## AuCd3 (Pm-3m), (111) surface, 7.4 Å film
revPBE results
remark: doubtful: it includes the strain energy of another functional's geometry
E_surf: 0.03 J m-2

## NaBiSeTe (R3m), neutral Na vacancy, 28-atom cell
DFT-PBE results
remark: doubtful
total magnetization of the cell: 0.442 μB
largest atomic spin magnetic moment: 0.023 μB

## VPBr (P6₃mc, no. 186)
PBE+D3(BJ) results
volume: 18.1 Å^3/atom

## HfTaTe₄, Sc_Hf in a sheet, 25% Sc-doped
DFT-PBE results
work function: 4.55 eV

## B1 GaN
DFT-r2SCAN results
volume: 9.5 Å^3/atom
lab value: GaN (P63mc): volume 11.52 Å³/atom (diffraction)

## GeSe (R3m, no. 160)
rVV10 results
a-axis length: 4.012 Å
cell parameter along the c axis: 10.62 Å
volumetric mass density: 5.104 g/cm³
⟨dNN⟩: 2.692 Å
average distance between Se and its 3 nearest neighbours: 2.692 Å
lab value: c = 10.01 Å (powder XRD); GeSe (orthorhombic, Pnma): density 5.6 g/cm³ (298 K)

## Rh₃IrO₈ (C2/m, no. 12), Va_Rh× (site 2 of 2), 24-atom supercell, referenced to the pure elements
optB88-vdW results
remark: doubtful: it includes the strain energy of another functional's geometry
defect formation enthalpy ΔHf: 5.03 eV

## ordered Si₀.₅Ge₀.₅ (P1, no. 1)
HSE03 results
calculated widest band gap in the vicinity of the Fermi level: 0.950 eV
calculated energy gap between occupied and unoccupied states: 0.950 eV
lab value: Si0.5Ge0.5 (alloy, amorphous): optical gap 1.43 eV (film, hydrogenated a-Si,Ge:H, about 50 at.% Ge, magnetron sputtered, Tauc plot)